Simulation summary

- diamond cubic Si in Fd-3m: r²SCAN+rVV10 (remark: without LO-TO splitting) highest phonon wavenumber at q = 0 (without LO–TO splitting) 519 cm⁻¹; vs experiment: highest zone-centre phonon = 520 cm⁻¹ (diamond cubic, single crystal, micro-Raman)
- SnSi3O8 in Immm: PBEsol longest Si–X distance (X = first-shell neighbor) 1.968 angstrom
- ordered Ge0.5Sn0.5S0.5Te0.5 in No. 123, at 2 GPa: r2SCAN cell length a 4.098 angstrom, c-axis lattice parameter 5.963 angstrom, D_calc 5.820 g/cc, mean distance to the closest neighbouring atom 2.898 angstrom, shortest Te–neighbor distance in the first coordination shell 2.898 angstrom, longest Te–X distance (X = first-shell neighbor) 2.982 angstrom
- CdZn2Te3 in P3m1, +2% uniaxial strain along [1-100]: LDA theoretical bandgap 0.84 eV
- HfVO4 in I-4m2, -3% biaxial strain in the (001) plane: PBE magnetic moment per atom 0.17 Bohr magnetons per atom
- YAlBN3 in P3m1: AM05 average volume per atom 11.1 A^3/atom
- Sr2Ca2As2O in Imm2: PBEsol average volume per atom 24.5 A^3/atom
- double perovskite BaYMn2O6 in No. 12: PBE+U average volume per atom 12.1 A^3/atom; vs experiment: BaYMn2O6 (P2): volume = 11.58 Å³/atom (diffraction)